{"compound": "Pd3Te8", "space_group": "R-3", "system": "+2.4% uniaxial strain along [0001], other dimensions held", "method": "DFT-PBEsol", "electronic density of states near the Fermi level (within about 0.4 eV) [states/eV per atom]": 0.519, "strain energy [meV per atom]": 5.722, "σ_uniaxial (tensile > 0) [GPa]": 2.897}
{"compound": "CdCu7O8", "space_group": "P3m1", "method": "DFT-PBEsol", "electronic density of states near the Fermi level (within about 0.4 eV) [states/eV per atom]": 1.034}
{"compound": "orthorhombic CoAgCu₆ intermetallic", "space_group": "Pmm2", "method": "DFT-r2SCAN", "electronic density of states near the Fermi level (within about 0.4 eV) [states/eV per atom]": 0.397, "highest spin magnetic moment among all atomic sites [μ_B]": 1.995}
{"compound": "rhombohedral yttrium ruthenium oxide Y₆RuO₁₂", "space_group": "R3̄", "method": "DFT (LDA)", "electronic density of states near the Fermi level (within about 0.4 eV) [states/eV per atom]": 0.249, "spin polarisation in the vicinity of the Fermi level [%]": 76.54, "highest spin magnetic moment among all atomic sites [μ_B]": 0.994}
{"compound": "orthorhombic CuLa₂O₄", "method": "r2SCAN-L", "electronic density of states near the Fermi level (within about 0.4 eV) [states/eV per atom]": 0.149}
{"compound": "triclinic Ta₂Mo₈AlNi intermetallic", "space_group": "P1̄", "method": "HISS+SOC", "electronic density of states near the Fermi level (within about 0.4 eV) [states/eV per atom]": 0.575}
{"compound": "TiNi3Ge2", "space_group": "P63/mmc", "system": "-2.4% uniaxial strain along [0001]", "method": "DFT (LDA)", "electronic density of states near the Fermi level (within about 0.4 eV) [states/eV per atom]": 0.692}
{"compound": "monoclinic FeCoPd₄Ni₁₀ intermetallic", "space_group": "C2/m", "system": "+1% [010] uniaxial strain", "method": "DFT-HSE06", "electronic density of states near the Fermi level (within about 0.4 eV) [states/eV per atom]": 0.324, "spin polarisation in the vicinity of the Fermi level [%]": -34.53, "highest spin magnetic moment among all atomic sites [μ_B]": 3.407}
{"compound": "Pt3AuSn8", "space_group": "R-3", "system": "at 3 GPa", "method": "DFT-r2SCAN", "electronic density of states near the Fermi level (within about 0.4 eV) [states/eV per atom]": 0.464}
{"compound": "hexagonal SrIr₂In₉ intermetallic", "space_group": "P6/mmm", "method": "vdW-DF-cx", "electronic density of states near the Fermi level (within about 0.4 eV) [states/eV per atom]": 0.315}
{"compound": "monoclinic ordered Hf₀.₇₅Zr₀.₂₅PdGe", "space_group": "Cm", "method": "DFT-PBEsol", "electronic density of states near the Fermi level (within about 0.4 eV) [states/eV per atom]": 0.270}
{"compound": "tetragonal neptunium nickel silicide NpNi₂Si₂", "space_group": "I4/mmm", "system": "under biaxial strain of +0.75% in the (110) plane", "method": "PBEsol+SOC", "remark": "doubtful: the average over energy may be far from the value at the Fermi level itself, and can even change the other way", "electronic density of states near the Fermi level (within about 0.4 eV) [states/eV per atom]": 1.499}
{"compound": "monoclinic SeTeZr", "space_group": "P2₁/m", "method": "rev-vdW-DF2", "remark": "doubtful: it relaxed to a cell whose proportions differ from the given one's by over 8%", "electronic density of states near the Fermi level (within about 0.4 eV) [states/eV per atom]": 0.244, "energy relative to the C2/m ordering [meV per atom]": 6.314}
{"compound": "rhombohedral Mo₆Ni₇ intermetallic", "space_group": "R3̄m", "system": "+3% [11̄00] uniaxial strain", "method": "DFT-PBEsol", "electronic density of states near the Fermi level (within about 0.4 eV) [states/eV per atom]": 1.195, "strain energy [meV per atom]": 8.556, "σ_uniaxial (tensile > 0) [GPa]": 7.766}
{"compound": "PdPtNi2Si4", "space_group": "P1", "method": "LAK", "electronic density of states near the Fermi level (within about 0.4 eV) [states/eV per atom]": 0.294}
{"compound": "trigonal Cu₅Pt₇ intermetallic", "space_group": "P3m1", "method": "DFT (LDA)", "electronic density of states near the Fermi level (within about 0.4 eV) [states/eV per atom]": 0.805}
{"compound": "WPSe5", "space_group": "C2/c", "method": "DFT-PBEsol", "electronic density of states near the Fermi level (within about 0.4 eV) [states/eV per atom]": 0.454}
{"compound": "monoclinic yttrium scandium telluride YScTe₄", "space_group": "C2", "method": "mBEEF", "electronic density of states near the Fermi level (within about 0.4 eV) [states/eV per atom]": 0.345}
{"compound": "Mn2Ga5", "space_group": "P4/mbm", "system": "-3% biaxial strain in the (001) plane", "method": "DFT-PBEsol", "electronic density of states near the Fermi level (within about 0.4 eV) [states/eV per atom]": 0.475, "spin polarisation in the vicinity of the Fermi level [%]": -24.45, "highest spin magnetic moment among all atomic sites [μ_B]": 2.041, "mean in-plane stress σ∥ (positive = tensile) [GPa]": -10.16, "experiment": "unstrained Mn2Ga5 (P4/mbm): ordered moment 1.777 μB (for Mn, neutron diffraction)"}
{"compound": "tetragonal Co₄Au₅ intermetallic", "space_group": "I4/mmm", "system": "collinear AFM, moments changing sign from one (001) plane to the next", "method": "DFT-r2SCAN", "electronic density of states near the Fermi level (within about 0.4 eV) [states/eV per atom]": 0.927, "highest spin magnetic moment among all atomic sites [μ_B]": 2.116}
{"compound": "Sr3CaAu6Ag2", "space_group": "F222", "system": "at 0.5 GPa", "method": "DFT (LDA)", "electronic density of states near the Fermi level (within about 0.4 eV) [states/eV per atom]": 0.342}
{"compound": "trigonal Pt₄Se₈Te₂Zr", "space_group": "P3m1", "system": "at the lattice parameters of VPt₄Se₈Te₂", "method": "rVV10", "electronic density of states near the Fermi level (within about 0.4 eV) [states/eV per atom]": 0.316, "VRH shear modulus G [GPa]": 31.46, "Hill-averaged Young's modulus [GPa]": 80.33, "elastic tensor component C11 [GPa]": 146.7, "elastic tensor component C12 [GPa]": 50.30, "elastic tensor component C13 [GPa]": 38.63}
{"compound": "Mn2Co2Al7", "space_group": "C2/m", "system": "+2% biaxial strain in the (001) plane, other dimensions held", "method": "DFT-r2SCAN", "electronic density of states near the Fermi level (within about 0.4 eV) [states/eV per atom]": 0.392, "spin polarisation in the vicinity of the Fermi level [%]": -27.54, "highest spin magnetic moment among all atomic sites [μ_B]": 2.775, "strain energy [meV per atom]": 9.828, "mean in-plane stress σ∥ (positive = tensile) [GPa]": 5.578}
{"compound": "Ge7SiC8", "space_group": "R3m", "system": "at 1 GPa", "method": "GFN1-xTB (tight binding)", "electronic density of states near the Fermi level (within about 0.4 eV) [states/eV per atom]": 0.189}
{"compound": "CuNi7Sn8", "space_group": "P-3m1", "method": "DFT (LDA)", "electronic density of states near the Fermi level (within about 0.4 eV) [states/eV per atom]": 0.478}
{"compound": "Ni3AuSn2", "space_group": "P63/mmc", "method": "mBEEF", "remark": "doubtful", "electronic density of states near the Fermi level (within about 0.4 eV) [states/eV per atom]": 0.509}
{"compound": "triclinic C₁₈H₁₂CuS₁₂", "space_group": "P1̄", "method": "PBEsol+D3(BJ)", "electronic density of states near the Fermi level (within about 0.4 eV) [states/eV per atom]": 0.139}
{"compound": "tetragonal uranium antimonide USb₂", "space_group": "P4/nmm", "method": "PBEsol+U", "electronic density of states near the Fermi level (within about 0.4 eV) [states/eV per atom]": 2.151, "highest spin magnetic moment among all atomic sites [μ_B]": 1.812, "experiment": "ordered moment 1.9 μB (single crystal, for U, elastic neutron scattering)"}
{"compound": "Hf2NbSnS8", "space_group": "P2/m", "system": "+1% uniaxial strain along [001]", "method": "DFT-r2SCAN", "electronic density of states near the Fermi level (within about 0.4 eV) [states/eV per atom]": 0.263}
{"compound": "C6H8P8S8", "space_group": "C2/m", "system": "at 3 GPa", "method": "DFT (LDA)", "electronic density of states near the Fermi level (within about 0.4 eV) [states/eV per atom]": 0.183}
{"compound": "tetragonal lanthanum bismuth sulfide La₄BiS₇", "space_group": "P4̄m2", "method": "HISS", "electronic density of states near the Fermi level (within about 0.4 eV) [states/eV per atom]": 0.188}
{"compound": "orthorhombic Cu₂GeS₄Zn", "space_group": "Ama2", "method": "DFT-r2SCAN", "electronic density of states near the Fermi level (within about 0.4 eV) [states/eV per atom]": 0.301}